Calculated properties

Formula  Space group  System  Method  Remark  Result  observed
PdPtTe2  C2/m  -  HSE06 hybrid DFT  -  computed band-gap energy 0.00 eV  -
tetragonal Ir2CoGa  P4/mmm, no. 123  -  PBEsol+DMFT  not the ground state  computed band-gap energy 0.00 eV  -
hexagonal lanthanum indate  P63/mmc, no. 194  -  PET-OMat-S (machine-learned potential)  -  V/N 16.1 Å³ per atom  LaInO3 (Pnma): volume = 13.97 Å³/atom (295 K, diffraction)
orthorhombic Ca3MgAsSe2Cl  Immm, no. 71  -  HSE06 hybrid DFT  -  formation energy per atom -1.79 eV per atom  -
orthorhombic ordered Ti0.5Hf0.5Ga0.5Al0.5  Pmmm, no. 47  -  HSE06 hybrid DFT  -  polycrystalline transverse sound velocity 3.164 km s⁻¹; elastic-constant Debye temperature T_D 404.4 K  -
tetragonal TaZnAl2  I4/mmm, no. 139  -  r2SCAN meta-GGA  -  unit cell dimension a 3.810 Å; c 8.602 Å; D_calc 7.987 g cm⁻³; mean nearest-neighbour distance 2.694 Å  -
orthorhombic Ta2WN3  Amm2, no. 38  -  DFT (PBEsol)  -  formation energy per atom -0.99 eV per atom  -
monoclinic Cs2SrPb2Se4  C2/m, no. 12  -1.5% biaxial strain in the (001) plane, other dimensions held  DD-RSH-CAM  -  computed band-gap energy 2.06 eV  -